When Mo1 Ta2 Ti1 (space group F4̄3m) is calculated with r2SCAN, the root-mean-square Fermi velocity is 4.99 10⁵ m/s, the plasma frequency along a is 7.57 eV, the plasma frequency along b is 7.57 eV and the plasma frequency along c is 7.57 eV.
When Ga4 Sb2 Se1 Sn1 (space group I4̄2m) (temperature: 300, mass of: Ga, mass: 27.0) is calculated with Boltzmann equation in r2SCAN+rVV10, with Ga's mass set to 27, the share of the lattice thermal conductivity that is tunnelling between modes at 300 K by the Boltzmann equation in r2SCAN, with one element's mass changed is 0.56 %, the share of the heat-carrying phonons' scattering that is by four-phonon collisions at 300 K by the Boltzmann equation in r2SCAN, with one element's mass changed is 13.5 %, the free path beyond which half of the heat is carried at 300 K by the Boltzmann equation in r2SCAN, with one element's mass changed is 260.5 nm, the lattice thermal conductivity along a at 300 K by the Boltzmann equation in r2SCAN, with one element's mass changed is 17.60 W/(m K), the lattice thermal conductivity along b at 300 K by the Boltzmann equation in r2SCAN, with one element's mass changed is 17.60 W/(m K) and the lattice thermal conductivity along c at 300 K by the Boltzmann equation in r2SCAN, with one element's mass changed is 14.40 W/(m K).
We ran HSE06 on Ga7AlP8 (space group F-43m) and found that its highest vibration at Γ, without the longitudinal shift, in HSE06 is 437 cm⁻¹, its scattering efficiency of the strongest Raman line between 150 and 450 cm⁻¹ in HSE06 is 364.7 10⁻⁹ per cm and steradian, its scattering efficiency of all the Raman lines between 150 and 450 cm⁻¹, longitudinal ones aside, in HSE06 is 609.4 10⁻⁹ per cm and steradian, its share of the strongest Raman line between 150 and 450 cm⁻¹ in the spectrum's area, in HSE06 is 58 % and its strongest Raman line between 150 and 450 cm⁻¹ in HSE06 is 361 cm⁻¹.
We ran Boltzmann equation in r2SCAN+rVV10 on Cd1 Mg2 Te3 (space group Imm2) (temperature: 300) and found that its mean lattice thermal conductivity at 300 K by the Boltzmann equation in r2SCAN is 5.43 W/(m K), its lattice thermal conductivity in r2SCAN with dispersion forces at 300 K in the worst direction is 4.92 W/(m K), its ratio of the lattice thermal conductivity in r2SCAN with dispersion forces at 300 K in the best direction to that in the worst is 1.27, its mean width of the phonons, as a share of their frequency, in r2SCAN with dispersion forces at 300 K is 1.2 % and its share of the lattice thermal conductivity that is tunnelling between modes at 300 K by the Boltzmann equation in r2SCAN is 1.01 %.
We ran HSE06 on BaZn(BO3)F (space group P-6) and found that its calculated band gap is 5.53 eV. In the lab, it shows an optical gap of 5.56 eV (UV cut-off).
We ran r2SCANh on Li2 S4 Si1 Sn1 (space group Cm) (remark: without LO-TO splitting) and found that its highest zone-center phonon frequency is 518 cm⁻¹.
When Ge1 P4 Si1 Zn2 (space group I4̄) (temperature: 300) is calculated with Boltzmann equation in the hybrid HSE06, the mean lattice thermal conductivity at 300 K by the Boltzmann equation in HSE06 is 30.19 W/(m K), the lattice thermal conductivity in its worst direction at 300 K by the Boltzmann equation in HSE06 is 29.63 W/(m K), the ratio of the best direction's lattice thermal conductivity to the worst's at 300 K by the Boltzmann equation in HSE06 is 1.03, the mean width of the phonons, as a share of their frequency, at 300 K by the Boltzmann equation in HSE06 is 0.70 % and the share of the lattice thermal conductivity that is tunnelling between modes at 300 K by the Boltzmann equation in HSE06 is 0.00 %.
When ordered Cd₀.₈Zn₀.₂Te (space group R3m) is calculated with derived from AMSET without the carriers' screening of phonons (r2SCAN's bands fitted to HSE06's, with spin-orbit coupling), and from the phonons' Boltzmann equation (r2SCAN+rVV10), the peak figure of merit with electrons at 300 K for the calculated lattice is 0.026.
We ran r2SCAN on N1 Ta3 Zn3 (space group Fd3̄m) and found that its formation energy is -0.55 eV per atom.
When Ge3 Nb5 (space group I4/mcm) is calculated with r2SCAN, the density is 8.50 g/cm³, the energy above competing phases is 13 meV/atom, the cohesive energy is 6.02 eV/atom and the states at Fermi level is 0.45 per eV per atom. In the lab, it shows a density of 8.55 g/cm³ (W5Si3 type, X-ray density).
When Ba1 Ru1 Si1 (space group P4/nmm) is calculated with r2SCAN, with independent particles, the film's extinction coefficient k at 193 nm is 1.25, the film's refractive index n at 193 nm is 1.43 and the thickness for an optical density of 3 at 193 nm is 87 nm.
When Nd5 Sb6 Th1 (space group C2/m) is calculated with phonons alone in r2SCAN, at 300 K, the mean free path of electrons at 300 K in r2SCAN is 17.0 nm.